With DFT (r2SCAN), we obtain for Ca2BiTaO6 (space group P4/mmm) an atomic volume of 14.9 Å³ per atom.
Calculations on AlGaAsP (space group Pmm2) with DFT (PBE) yield a directionally averaged hole effective mass (harmonic mean) of 0.210 mₑ.
Calculations on Co4FePt3 (space group I4/mmm) (+3% isotropic strain within the (001) plane) with PET-OMat-S (machine-learned potential) yield an atomic volume of 13.3 Å³ per atom.
With DFT (PBE), we obtain for InF3 (indium(III) fluoride) (space group R-3c) a static dielectric constant ε_0 of 6.2.
With DFT (PBE), we obtain for FeB (iron monoboride) (space group I41/amd) a crystallographic density D_x of 6.915 g cm⁻³, an average nearest-neighbor distance of 1.968 angstrom, a lattice parameter a of 2.928 angstrom, a lattice constant c of 14.93 angstrom and a mean Fe-site bond distance (CN = 7) of 2.146 angstrom. Experimentally, FeB (orthorhombic, Pnma) has a density of 6.73 g/cm³.
With DFT (PBEsol), we obtain for ordered Ge0.5Si0.5O2 (space group P21) (+2% isotropic strain within the (001) plane) a conduction-band effective mass of 0.55 mₑ.
Calculations on Rh2O3(III)-type indium(III) oxide (+1.5% isotropic strain within the (001) plane) with DFT (PBE) yield an atomic volume of 13.3 Å³ per atom. In experiments on unstrained In2O3 (R-3c), the volume is 12.61 Å³/atom (diffraction).
With DFT (PBEsol), we obtain for tausonite (STO) (uniaxially strained by -1.5% along [001], zero transverse strain) a lowest zone-center optical phonon frequency (negative if imaginary) of -75.04 cm-1 and a direction-averaged optical dielectric constant of 6.331. As measured, unstrained SrTiO3 (Pm-3m) has an electronic permittivity of 6.1 (refractive index squared).
Calculations on Cd4SSeTe2 (space group P3m1) (P3m1 order with 30% unlike pairs) with DFT (PBE) yield an atomic volume of 32.0 Å³ per atom.
Calculations on α-Ti (space group P63/mmc) with DFT (PBEsol) yield a DOS within ~0.2 eV of E_F of 1.067 states/eV per atom, an average v_F of 2.747 10⁵ m/s, a VRH shear modulus G of 45.21 GPa, a VRH-averaged elastic modulus E of 120.5 GPa, an elastic tensor component C11 of 180.4 GPa and an elastic tensor component C12 of 93.32 GPa. When it is measured, the shear modulus is 44 GPa (α (hcp), 293 K), the Young's modulus is 110 GPa (approximate), the C11 is 162.4 GPa (single crystal, 300 K) and the C12 is 90 GPa (experimental value quoted from Landolt-Börnstein).
With DFT (PBE), we obtain for ordered In0.25Ga0.5Al0.25As (space group Pm) an atomic volume of 25.1 Å³ per atom.
With PET-MAD-S 1.6 (machine-learned potential), we obtain for ordered Sn0.5Si1.5GeC (space group Pmm2) (-1.2% isotropic strain within the (100) plane) (remark: doubtful: it relaxed to a cell whose proportions differ from the given one's by over 8%) an atomic volume of 16.1 Å³ per atom.
Calculations on CaZrO2Se (space group P4/mmm) with DFT (PBEsol) yield a crystallographic density D_x of 4.455 g cm⁻³, an average nearest-neighbor distance of 2.344 angstrom, a lattice parameter a of 4.085 angstrom, a lattice constant c of 5.410 angstrom and a mean Ca-site bond distance (CN = 12) of 3.223 angstrom.
Calculations on ordered Zr0.25Ti0.75GeSi (space group C2) (+0.5% uniaxial strain parallel to [001]) with DFT (PBE) yield a DOS within ~0.4 eV of E_F of 0.375 states/eV per atom, a total energy per atom referenced to zero strain of 0.394 meV/atom and an axial stress under uniaxial loading (tensile positive) of 1.407 GPa.
Calculations on Si3H (space group P-3m1) with rev-vdW-DF2 yield a lattice parameter a of 3.853 angstrom, a lattice constant c of 11.26 angstrom, a crystallographic density D_x of 1.956 g cm⁻³, an average nearest-neighbor distance of 1.931 angstrom, a shortest Si nearest-neighbour distance of 1.504 angstrom and a longest Si–neighbour distance in the first coordination sphere of 2.374 angstrom.
With DFT (PBE), we obtain for BaEu3O4 (space group Pm-3m) a VRH shear modulus G of 52.30 GPa, a VRH-averaged elastic modulus E of 130.5 GPa, an elastic tensor component C11 of 166.9 GPa, an elastic tensor component C12 of 45.81 GPa, an elastic tensor component C44 of 47.41 GPa and a largest single-site spin moment (m_max) of 6.639 μB.
Calculations on K6Si2O7 (space group P21/c) (+3% isotropic strain within the (100) plane) with DFT (PBE) yield a conduction-band effective mass of 0.47 mₑ.
Calculations on NiAl2 (space group I4/mmm) (+1% isotropic strain within the (001) plane) with DFT (PBEsol) yield a lattice parameter a of 3.174 angstrom, a lattice constant c of 7.904 angstrom, a crystallographic density D_x of 4.699 g cm⁻³, an average nearest-neighbor distance of 2.528 angstrom, a shortest Al nearest-neighbour distance of 2.507 angstrom and a longest Al–neighbour distance in the first coordination sphere of 2.699 angstrom.
Calculations on SnGeS2Se2 (space group Pm) (+0.8% uniaxial strain along [001]) with PBE+D3(BJ) yield a longest Se–neighbour distance in the first coordination sphere of 2.686 angstrom and an average lateral strain of -0.237 %.
With MS2, we obtain for ordered CaZr0.5Ti0.5O3 (space group P4mm) (remark: doubtful: it includes the strain energy of another functional's geometry) a formation energy from the elements of -3.32 eV per atom.
Calculations on a 2D sheet of TaWS4 with PW91 yield a DOS within ~0.2 eV of E_F of 0.403 states/eV per atom.
With DFT (PBEsol), we obtain for SrGa2Al2 (space group Imm2) an atomic volume of 21.3 Å³ per atom.
Calculations on ordered CdS0.75Se0.25 (space group P3m1) (under 2 GPa pressure) with GLLB-SC yield a calculated direct band gap of 1.837 eV.
With DFT (PBEsol), we obtain for Ag5Ge2 (space group R-3m) (-0.5% isotropic strain within the (10-10) plane) an atomic volume of 17.8 Å³ per atom.